Computed values

Q: What does PBE give for orthorhombic InNaCs2Sb2 (Ibam)?
A: The calculated band gap is 0.76 eV.

Task: estimate the r2SCAN+U result for Ra2WMoO6 (R-3m).
Answer: calculated band gap 0.63 eV

Q: What does HSE06 give for tetragonal AlInZnSe4 (I-4)?
A: The calculated band gap is 2.32 eV.

Q: What does HSE06 give for tetragonal AgCsF2 (P4/nmm)?
A: The calculated band gap is 3.76 eV.

Task: estimate the HSEsol result for tetragonal GaAgSi2P4 (I-4).
Answer: calculated band gap 1.79 eV

Task: estimate the HSE06 result for monoclinic Ni3MgK2O8 (C2/m).
Answer: calculated band gap 2.67 eV

Task: estimate the HSE06 result for orthorhombic NaC2O2 (Immm).
Answer: calculated band gap 3.63 eV

Q: What does r2SCAN+rVV10 give for tetragonal Os3Re2Ta11Se2 (P4mm)?
A: The calculated band gap is 0.00 eV.

Q: What does r2SCAN+rVV10 give for hexagonal magnesium tellurite (MgTeO3) (P6322)?
A: The calculated band gap is 3.53 eV.

Task: estimate the HSE06 result for orthorhombic BeCa2Sb2 (Ibam).
Answer: calculated band gap 0.52 eV

Task: estimate the HSE06 result for orthorhombic AuCsSe (Cmcm).
Answer: calculated band gap 2.60 eV

Q: What does r²SCAN give for hexagonal MnTaGe (P-62m)?
A: The calculated band gap is 0.00 eV.

Q: What does HSE06 give for stannite copper cadmium tin sulphide?
A: The calculated band gap is 1.07 eV.
In experiments on it, the band gap is 1.37 eV.

Task: estimate the r²SCAN result for monoclinic Tl2Rh3Y (C2/m).
Answer: calculated band gap 0.00 eV

Task: estimate the HSE06 result for orthorhombic CdSrGeS4 (Ama2).
Answer: calculated band gap 3.40 eV
Experiment gives it a band gap of 2.6 eV (powder).

Task: estimate the PBE result for Rb2MnCl4 (I4/mmm).
Answer: calculated band gap 2.41 eV

Q: What does r²SCAN give for orthorhombic AlPtIrMn2 (Cmmm)?
A: The calculated band gap is 0.00 eV.

Task: estimate the r2SCAN+U result for NaV4O10 (P21/c).
Answer: calculated band gap 0.73 eV

Q: What does PBE give for ScCoAs (Pnma)?
A: The calculated band gap is 0.00 eV.

Task: estimate the r2SCAN+rVV10 result for monoclinic PtSi2As2 (P21).
Answer: calculated band gap 0.00 eV

Task: estimate the HSE06 result for trigonal AcLiTeF2 (P-3m1).
Answer: calculated band gap 3.52 eV

Q: What does GW (G₀W₀@r2SCAN) give for tetragonal scheelite lutetium orthoniobate?
A: The calculated band gap is 5.85 eV.

Q: What does HSEsol give for chalcopyrite copper gallium ditelluride?
A: The calculated band gap is 1.40 eV.
In experiments on it, the band gap is 1.24 eV (300 K, p-type).

Q: What does HSE06 give for PbZnF6 (R-3)?
A: The calculated band gap is 4.09 eV.